DFT results

ZrNbCN (R3m), on the lattice of VZrCN
functional: PBEsol
remark: without LO-TO splitting
highest Γ-point phonon frequency: 712 cm-1

GaSnHgF₆ (P3)
functional: rVV10
remark: without LO-TO splitting
highest Γ-point phonon frequency: 478 cm-1

1T-palladium diselenide, +0.75% shear strain between [0001] and [1-100]
functional: LDA
remark: without LO-TO splitting
highest Γ-point phonon frequency: 233 cm-1
experiment: unstrained PdSe2 (orthorhombic puckered pentagonal layered, Pbca): highest zone-centre phonon = 271.5 cm⁻¹ (300 K, Raman)

AlInSc₂N₄ (C2/m), -2.4% uniaxial strain along [100]
functional: r2SCAN
remark: without LO-TO splitting
highest Γ-point phonon frequency: 676 cm-1

SnCo₂Sc (Fm-3m), at 20 GPa
functional: r2SCAN
remark: without LO-TO splitting
highest Γ-point phonon frequency: 314 cm-1

CsY2TlSe4 (P-6m2)
functional: PET-MAD-S 1.6 (machine-learned potential)
remark: without LO-TO splitting
highest Γ-point phonon frequency: 231 cm-1

AgTi₃ (Pm-3n), -1% biaxial strain in the (001) plane
functional: PBEsol
remark: without LO-TO splitting
highest Γ-point phonon frequency: 305 cm-1

SnTiS₂Te₂ (P3m1)
functional: optPBE-vdW
remark: without LO-TO splitting
highest Γ-point phonon frequency: 320 cm-1

TiWSe₃Te (P3m1)
functional: r2SCAN+D3(BJ)
remark: without LO-TO splitting
highest Γ-point phonon frequency: 338 cm-1

CdSiCl₆ (R-3)
functional: SG4
remark: without LO-TO splitting
highest Γ-point phonon frequency: 379 cm-1

PdNiPt₈ (P4/m), -0.8% biaxial strain in the (001) plane
functional: CHGNet 0.3.0 (machine-learned potential)
remark: without LO-TO splitting
highest Γ-point phonon frequency: 147 cm-1

Ta8Ir (I4/mmm), on the lattice of V8Ir
functional: SevenNet-l3i5 (machine-learned potential)
remark: without LO-TO splitting
highest Γ-point phonon frequency: 218 cm-1

B₃N₂Sb (P3m1)
functional: PBEsol
remark: without LO-TO splitting
highest Γ-point phonon frequency: 1035 cm-1

CuFe₂V (I-4m2), on the lattice of VCuPd2
functional: MACE-MPA-0 (machine-learned potential)
remark: without LO-TO splitting
highest Γ-point phonon frequency: 166 cm-1

VInCaF₆ (P312), -0.75% uniaxial strain along [0001]
functional: HSEsol
remark: without LO-TO splitting
highest Γ-point phonon frequency: 517 cm-1

AgYSr₂S₄ (P2/m)
functional: r2SCAN
remark: without LO-TO splitting
highest Γ-point phonon frequency: 285 cm-1